Calculated properties

crystal & symmetry & system & method & remark & result & measured \\
\hline
NiIn$_{2}$ & Fm-3m, no. 225 & under biaxial strain of -1% in the (001) plane & WC & without LO-TO splitting & highest-frequency Γ mode without LO–TO splitting 178 cm^-1 & - \\
Mg$_{2}$RuH$_{6}$ & Fm-3m, no. 225 & - & DFT-r2SCAN & without LO-TO splitting & highest-frequency Γ mode without LO–TO splitting 2051 cm^-1 & - \\
NaLi$_{2}$P & Fm-3m, no. 225 & - & DFT-r2SCAN & - & D$_{calc}$ 1.877 g/cc; average nearest-neighbor distance ⟨d$_{NN}$⟩ 2.691 angstrom; unit cell dimension a 6.215 angstrom; average of the 8 shortest interatomic distances from the P site 2.691 angstrom & - \\
alpha-As$_{2}$Se$_{3}$ & - & - & r2SCAN+D3(BJ) & - & volume per atom 26.2 A^3/atom & volume 25.62 Å³/atom (diffraction) \\
rocksalt ZrC & Fm-3m, no. 225 & - & DFT-PBEsol & - & DOS near E$_{F}$ (about ±0.4 eV) 0.159 states/eV per atom; polycrystalline shear modulus in the Voigt-Reuss-Hill approximation 170.5 GPa; Young's modulus (Voigt–Reuss–Hill average) 412.6 GPa; elastic stiffness c11 497.1 GPa; elastic stiffness c12 106.9 GPa; elastic stiffness c44 155.9 GPa & shear modulus 172 GPa (single crystal, 298 K, carbon-deficient, C/Zr 0.89-0.94), Young's modulus 388 GPa (polycrystal, 298 K), C11 472 GPa (cubic, single crystal, 298 K), C12 100 GPa (rock salt (B1)), C44 159.3 GPa (cubic, single crystal, 298 K) \\
SnPbGe3Si3 & Pm & +0.8% biaxial strain in the (001) plane & DFT-PBEsol & - & unit cell dimension a 7.226 angstrom; unit-cell edge length b 4.168 angstrom; lattice constant c 7.148 angstrom; D$_{calc}$ 5.168 g/cc; average nearest-neighbor distance ⟨d$_{NN}$⟩ 2.492 angstrom; d$_{min}$(Ge–first shell) 2.433 angstrom & - \\
Zn2LaAs2 & P-3m1 & - & DFT-r2SCAN & - & electron-phonon resistivity at 300 K 59.4 μΩ cm & - \\
Ir$_{2}$PtNi & I-4m2, no. 119 & under biaxial strain of +0.75% in the (001) plane & DFT-PBEsol & - & lowest optical-branch frequency at the BZ center (negative for an imaginary mode) 143.0 cm^-1 & - \\
B2 NiMn & - & - & rSCAN & - & DOS near E$_{F}$ (about ±0.2 eV) 0.494 states/eV per atom; avg. Fermi velocity v$_{F}$ 5.197 10⁵ m/s; near-E$_{F}$ spin polarization -40.56 %; maximum local spin moment 3.879 μ_B & - \\
Sc$_{3}$Ru$_{2}$In$_{3}$ & P-62m, no. 189 & - & PET-MAD-S 1.6 (machine-learned potential) & - & volume per atom 19.6 A^3/atom & - \\
Rb$_{2}$PtSe$_{2}$ & Immm, no. 71 & under biaxial strain of +2.4% in the (100) plane & B3LYP & - & calculated bandgap energy 2.30 eV & - \\
Cu$_{2}$CdSnSeTe$_{3}$ & Cm, no. 8 & +1.5% [010] uniaxial strain & DFT-HSE06 & - & calculated bandgap energy 0.65 eV & - \\
Lu2CuAu & Fm-3m & - & DFT-PBEsol & - & E$_{f}$ -0.56 eV/atom & - \\
Pt$_{2}$Pd$_{2}$Zn & C2/m, no. 12 & - & vdW-DF2 & - & DOS near E$_{F}$ (about ±0.4 eV) 0.962 states/eV per atom & - \\
Ga$_{2}$Al$_{2}$AsP$_{2}$Sb & Cmm2, no. 35 & - & GFN1-xTB (tight binding) & - & volume per atom 23.2 A^3/atom & - \\
YAg$_{2}$Ga$_{2}$ & I4/mmm, no. 139 & - & DFT-PBEsol & - & compression modulus 95 GPa & - \\
InAlPSb & Pmm2, no. 25 & under 3 GPa pressure & DFT-HSE06 & - & calculated min. direct gap 0.983 eV & - \\
InGaS$_{2}$ & R3m, no. 160 & +1% [0001] uniaxial strain & PET-OMat-S+D3(BJ) (machine-learned potential) & without LO-TO splitting & highest-frequency Γ mode without LO–TO splitting 331 cm^-1 & - \\
Te$_{4}$AsP$_{3}$Se$_{2}$ & Cm, no. 8 & - & rVV10 & - & volume per atom 26.9 A^3/atom & - \\
TiWMo2Si8 & Pmmm & - & PET-OMat-S (machine-learned potential) & - & compression modulus 185 GPa & - \\
CaZrGeO$_{5}$ & C2/c, no. 15 & under biaxial strain of +0.8% in the (001) plane & rigid-ion Morse (force field) & - & volume per atom 13.8 A^3/atom & - \\
ZrIr$_{5}$P & P4/mmm, no. 123 & - & DFT-PBEsol & - & DOS near E$_{F}$ (about ±0.2 eV) 0.495 states/eV per atom; polycrystalline shear modulus in the Voigt-Reuss-Hill approximation 147.0 GPa; Young's modulus (Voigt–Reuss–Hill average) 378.6 GPa; elastic stiffness c11 462.6 GPa; elastic stiffness c12 218.4 GPa; elastic stiffness c13 205.1 GPa & - \\
MgCdSnSeS$_{2}$ & Cm, no. 8 & - & mBEEF & doubtful: it includes the strain energy of another functional's geometry & ΔH$_{mix}$ relative to MgCdSnS$_{3}$ (P3m1) and MgCdSnSe$_{3}$ (P3m1) 3.772 meV/atom & - \\
YMgAl & Imma & - & optB88-vdW & - & DOS near E$_{F}$ (about ±0.2 eV) 0.805 states/eV per atom & - \\